An antimony-for-tellurium substitution (site 4 of 4) in triclinic HgZn3Te4 (P1) (on 1 of 16 sublattice sites) was studied in HSE06, where its calculated widest band gap in the vicinity of the Fermi level equals 1.356 eV and its calculated highest occupied to lowest unoccupied eigenvalue gap equals 0.000 eV.
orthorhombic Rb2PdP2 (Cmcm) was studied in HSE06, where its calculated widest band gap in the vicinity of the Fermi level equals 1.820 eV and its calculated highest occupied to lowest unoccupied eigenvalue gap equals 1.820 eV.
Within HSE06, a fluorine-for-oxygen substitution (5-fold site) in monoclinic Sr2CrNbO6 (C2/m) (on 1 of 18 sublattice sites) (remark: not the ground state) is found to have a calculated widest band gap in the vicinity of the Fermi level of 2.832 eV, a calculated highest occupied to lowest unoccupied eigenvalue gap of 0.000 eV, a net spin magnetization integrated over the cell of 8 Bohr magnetons and a maximum site-projected spin moment of 2.492 Bohr magnetons. In the lab, undoped Sr2CrNbO6 (Fm-3m) shows a band gap of 2.36 eV (diffuse reflectance).
A boron-for-carbon substitution in hexagonal BaZnCO3F2 (P63/m) (B doping level: 25%) was studied in HSE06, where its calculated widest band gap in the vicinity of the Fermi level equals 5.340 eV, its calculated highest occupied to lowest unoccupied eigenvalue gap equals 1.220 eV, its net spin magnetization integrated over the cell equals 1 Bohr magnetons and its maximum site-projected spin moment equals 0.231 Bohr magnetons.
Within LDA, orthorhombic CdZn3S3Se (Pmm2) is found to have a calculated widest band gap in the vicinity of the Fermi level of 1.236 eV and a calculated highest occupied to lowest unoccupied eigenvalue gap of 1.236 eV.
Within HSE06, a neutral He interstitial in KH4MnO2Cl3 (P-1) (44-atom cell) is found to have a calculated widest band gap in the vicinity of the Fermi level of 5.177 eV, a calculated highest occupied to lowest unoccupied eigenvalue gap of 5.177 eV, a net spin magnetization integrated over the cell of 20 Bohr magnetons and a maximum site-projected spin moment of 4.590 Bohr magnetons.
Within HSE06, a ruthenium-for-titanium substitution in tialite (Al2TiO5) (Ru doping level: 25%) is found to have a calculated widest band gap in the vicinity of the Fermi level of 2.096 eV, a calculated highest occupied to lowest unoccupied eigenvalue gap of 2.096 eV and a net spin magnetization integrated over the cell of 2 Bohr magnetons.
A silver-for-calcium substitution in orthorhombic Ca2Al2O5 (Ima2) (on 1 of 8 sublattice sites) was studied in DD-r2SCANH, where its calculated widest band gap in the vicinity of the Fermi level equals 3.449 eV, its calculated highest occupied to lowest unoccupied eigenvalue gap equals 3.135 eV, its net spin magnetization integrated over the cell equals 1 Bohr magnetons and its maximum site-projected spin moment equals 0.470 Bohr magnetons.